Computed values

Rh2Co4Ni [Imm2], -0.8% biaxial strain in the (100) plane by PBE → maximum first-shell bond length around nickel 2.754 Å, εzz (z normal to the (100) plane) 0.583 %
cesium manganese tin telluride (Cs2MnSnTe4) [Fddd, orthorhombic] by BLYP → net spin moment 0.62 μB per atom
c-Na3SbS4 by PBE → theoretical Eg 2.01 eV
HfZr6CN6 [Cm, monoclinic], -1.5% biaxial strain in the (100) plane by LDA → near-Fermi-level density of states (DOS, window half-width ≈ 0.4 eV) 0.290 states/eV per atom, average in-plane stress (tensile positive) -9.786 GPa
Al2SeS [P-6m2, hexagonal] by PBE+D3(BJ) (remark: without LO-TO splitting) → highest phonon wavenumber at q = 0 (without LO–TO splitting) 483 cm^-1
Sc2BiAlO6 [R3] by SevenNet-0 (machine-learned potential) → polycrystalline shear modulus in the Voigt-Reuss-Hill approximation 60.88 GPa, E_Hill 161.2 GPa, elastic constant C11 254.5 GPa, elastic constant C12 127.4 GPa, elastic constant C13 103.9 GPa, elastic constant C33 204.8 GPa
aluminum tantalum chloride (AlTaCl8) [P2, monoclinic] by PET-OMat-S+D3(BJ) (machine-learned potential) (remark: without LO-TO splitting) → highest phonon wavenumber at q = 0 (without LO–TO splitting) 554 cm^-1
Ga6P5As [P3m1, trigonal] by PBEsol → hole conductivity effective mass (directional harmonic mean) 0.211 m_e
magnesium zinc oxide (MgZn2O3) [P3m1, trigonal], -3% biaxial strain in the (0001) plane by CHGNet 0.3.0 (machine-learned potential) (remark: without LO-TO splitting) → highest phonon wavenumber at q = 0 (without LO–TO splitting) 576 cm^-1
LiSrLaSn3O9 [P3m1, trigonal] by SevenNet-0 (machine-learned potential) → formation energy from the elements -2.10 eV per atom
dhcp Al by EAM (force field) → elastic constant C44 20.48 GPa, ν (Hill average) 0.343, polycrystalline longitudinal sound velocity 6.275 km s⁻¹, polycrystalline shear wave velocity 3.064 km s⁻¹, Debye temperature ΘD from the average sound velocity 400.8 K [measured: Al (Fm-3m): longitudinal speed of sound = 6.32 km/s (at 5 MHz), transverse speed of sound = 3 km/s (approximate value), Debye temperature = 428 K (compiled low-temperature limit); Al (fcc, Fm-3m): Poisson's ratio = 0.33]
indium aluminum antimonide (InAlSb2) [R3m, rhombohedral] by PBEsol → volume 31.9 Å^3/atom
TiNbCo4Al2 intermetallic [R-3m, rhombohedral] by PBEsol → net spin moment 0.38 μB per atom
indium gallium arsenide (InGaAs2) [P3m1, trigonal], -1.5% biaxial strain in the (0001) plane by PBEsol → volume 25.4 Å^3/atom
gallium aluminum nitride (GaAlN2) [P3m1, trigonal], -1.5% uniaxial strain along [1-100] by MACE-MPA-0 (machine-learned potential) (remark: without LO-TO splitting) → highest phonon wavenumber at q = 0 (without LO–TO splitting) 703 cm^-1
Al2PAs [R3m, rhombohedral] by r²SCAN+D4 → formation energy from the elements -0.67 eV per atom